DFT-PBEsol run on TiFePtNi in P4mm finished: formation energy from the elements = -0.4 eV per atom
DFT (r2SCAN) run on SbGaO3 in Pm-3m finished: atomic volume = 11 A^3/atom
PBEsol+D3(BJ) run on Cd4Sb2Te in I4/mmm finished: atomic volume = 30 A^3/atom
TASK run on CsRbMnCl4Br2 in I-4m2, tetragonal, at the lattice parameters of CsKMnCl4Br2 finished: largest atomic spin magnetic moment = 3.399 μ_B
DFT (r2SCAN) run on dhcp Al in P6_3/mmc, hexagonal, (0001) in-plane biaxial strain of +0.75% finished: min. optical phonon freq. at Γ (imag. as negative) = 96.55 cm^-1
DFT-PBEsol run on TlGeSbBr6 in P312, trigonal finished: atomic volume = 35 A^3/atom
LDA+SOC run on Sn3CdS4 in Pm-3m, on the lattice of Sn3ZnS4 finished: near-Fermi-level density of states (DOS, window half-width ≈ 0.2 eV) = 0.169 states/eV per atom
r²SCAN+rVV10 run on TaPt4S6Se4 in P3m1 finished: formation energy from the elements = -0.6 eV per atom
EAM (force field) run on Zr2Pd7 in C2/m, monoclinic finished: atomic volume = 17 A^3/atom
mTASK run on N-Nb2O5 finished: calculated minimum direct band gap = 3.377 eV; vs measured: Nb2O5 (orthorhombic, Pbam): band gap 3.5 eV
PET-OMat-S (machine-learned potential) run on Ga4As3N in Pm-3m, cubic finished: isotropic aggregate VP = 4.463 km s⁻¹, transverse wave speed cT in a polycrystalline solid = 2.308 km s⁻¹, θD^el = 296.3 K
DD-r²SCANH run on C14H14N4O4 in P-1, triclinic, (001)-plane biaxial strain: +3%, cell clamped out of plane finished: calculated minimum direct band gap = 5.059 eV
PBEsol+DMFT run on MnFe3PdNi3 in Imm2, orthorhombic finished: max. long-lived d moment (PM state) = 3.266 μ_B, largest instantaneous d-shell moment m_inst = 3.496 μ_B
DFT (r2SCAN) run on HgCu5 in Amm2, orthorhombic finished: formation energy from the elements = 0.1 eV per atom
HSE06+D3 run on C2H6Zn in P2_1/c, monoclinic, under an applied pressure of 2 GPa finished: calculated minimum direct band gap = 5.682 eV
hybrid DFT (HSE06) run on GaVO4 in Cmcm, orthorhombic finished: formation energy from the elements = -2.2 eV per atom
r²SCAN+D3(BJ) run on C7H7ClO4 in P-1, triclinic (remark: doubtful: two programs disagree under rVV10) finished: cell parameter a = 3.676 angstrom; vs measured: a = 3.729, b = 8.243, c = 13.056 Å (single crystal, 120 K, single-crystal diffraction, on the paper's own axes)
MACE-MPA-0 (machine-learned potential) run on SnSe2 in Pa-3, cubic (remark: doubtful: it includes the strain energy of another functional's geometry) finished: formation energy from the elements = -0.1 eV per atom; vs measured: SnSe2 (P-3m1): formation enthalpy -120 kJ/mol (298 K, thermochemical tables)
DFT (LDA) run on InB2P3 in P6_3/m, hexagonal finished: near-Fermi-level density of states (DOS, window half-width ≈ 0.4 eV) = 0.154 states/eV per atom
PBEsol+SOC run on YSb2O4Cl in P4/mmm finished: calculated band gap = 0.7 eV
hybrid DFT (HSE06) run on SrAgAs in I4_1md, tetragonal finished: min. optical phonon freq. at Γ (imag. as negative) = 57.98 cm^-1
DFT (r2SCAN) run on ordered Zn0.2Cd0.2Hg0.6S0.4Te0.6 in Pm, monoclinic, (001) in-plane biaxial strain of +0.5% finished: atomic volume = 30 A^3/atom
vdW-DF run on HfZrVTe6 in R3, rhombohedral finished: net magnetic moment μ = 0.2 μ_B/atom
DD-RSH-CAM run on RbLiZnTe2 in I-4m2, tetragonal, at the lattice parameters of KLiZnTe2 finished: calculated band gap = 3.0 eV